Within PBEsol, RuW₇ (Im3̄m) is found to have a crystallographic density D_x of 18.66 g cm⁻³, an average nearest-neighbor distance of 2.717 Å, a lattice parameter a of 6.275 Å and an average nearest-neighbor distance at the 8-coordinate W site of 2.717 Å. Within PBE+D3(BJ), BiGaSe₂Te (R3m) is found to have a crystallographic density D_x of 7.197 g cm⁻³, an average nearest-neighbor distance of 2.794 Å, a lattice parameter a of 3.976 Å, a cell parameter along the c axis of 28.52 Å and an average nearest-neighbor distance at the 6-coordinate Bi site of 3.029 Å. In the lab, unstrained SrTiO3 (Pm-3m) shows a density of 5.11 g/cm³ (theoretical full density). Within PBE, tausonite (strontium titanium oxide) (+0.8% biaxial strain in the (001) plane) is found to have a crystallographic density D_x of 4.922 g cm⁻³, an average nearest-neighbor distance of 2.137 Å, a shortest O–X distance (X in the first shell) of 1.961 Å, a first-shell O bond distance (max.) of 1.986 Å and a (001) out-of-plane strain of -0.487 %. GeHf3O8 (Pmmm) was studied in PBEsol, where its crystallographic density D_x equals 8.705 g cm⁻³, its average nearest-neighbor distance equals 2.009 Å, its lattice parameter a equals 3.130 Å, its b-axis length equals 6.663 Å, its cell parameter along the c axis equals 6.733 Å and its average nearest-neighbor distance at the 6-coordinate Hf site equals 2.060 Å. In experiments on unstrained LiCl (cubic, Fm-3m), the density is 2.07 g/cm³ (298 K). Within PBEsol, rock-salt LiCl (Fm-3m) (+3% biaxial strain in the (110) plane) is found to have a crystallographic density D_x of 2.078 g cm⁻³, an average nearest-neighbor distance of 2.550 Å, a shortest Cl–X distance (X in the first shell) of 2.550 Å, a first-shell Cl bond distance (max.) of 2.606 Å and a (110) out-of-plane strain of -1.479 %. InB5N5P (P3m1) was studied in r²SCAN+D3(BJ), where its crystallographic density D_x equals 3.578 g cm⁻³, its average nearest-neighbor distance equals 1.699 Å, its lattice parameter a equals 2.606 Å, its cell parameter along the c axis equals 21.30 Å and its average nearest-neighbor distance at the 3-coordinate In site equals 2.300 Å. Within PBE+D3(BJ), CuScF₂I₂ (P4mm) is found to have a crystallographic density D_x of 5.201 g cm⁻³, an average nearest-neighbor distance of 2.335 Å, a lattice parameter a of 3.866 Å, a cell parameter along the c axis of 8.552 Å and an average I-site bond length (first coordination sphere) of 2.760 Å. Within PBEsol, ordered AlAs₀.₇₅Sb₀.₂₅ (Cm) is found to have a crystallographic density D_x of 3.863 g cm⁻³, an average nearest-neighbor distance of 2.481 Å, a lattice parameter a of 13.60 Å, a b-axis length of 4.106 Å, a cell parameter along the c axis of 7.106 Å and a conventional unit cell angle β of 100.1 °. Experiment gives CuAlO2 (rhombohedral, R-3m) a density of 5.104 g/cm³ (X-ray). Within PBE+D3(BJ), copper(I) aluminate (P4/mmm) is found to have a crystallographic density D_x of 4.848 g cm⁻³, an average nearest-neighbor distance of 1.959 Å, a lattice parameter a of 3.610 Å and an average nearest-neighbor distance at the 4-coordinate Al site of 1.805 Å. Li₂AuCuCd₄ (R3m) was studied in PBE, where its crystallographic density D_x equals 8.375 g cm⁻³, its average nearest-neighbor distance equals 2.773 Å, its lattice parameter a equals 4.662 Å, its cell parameter along the c axis equals 22.88 Å and its average nearest-neighbor distance at the 14-coordinate Cu site equals 3.042 Å. In the lab, Ag3Sb (Pmm2) shows a density of 9.74 g/cm³ (dyscrasite) and a = 3.008, b = 4.828, c = 5.214 Å (diffraction, on the paper's own axes). dyscrasite (Ag₃Sb) (Pmm2) was studied in PBEsol, where its crystallographic density D_x equals 9.815 g cm⁻³, its average nearest-neighbor distance equals 2.901 Å, its lattice parameter a equals 3.147 Å, its b-axis length equals 4.694 Å, its cell parameter along the c axis equals 5.101 Å and its d_min(Ag–any atom) equals 2.884 Å. Within PBEsol, Ta2Nb5P7 (C2/m) is found to have a crystallographic density D_x of 7.782 g cm⁻³, an average nearest-neighbor distance of 2.477 Å, a lattice parameter a of 11.73 Å, a b-axis length of 3.430 Å, a cell parameter along the c axis of 11.18 Å and a conventional unit cell angle β of 98.19 °.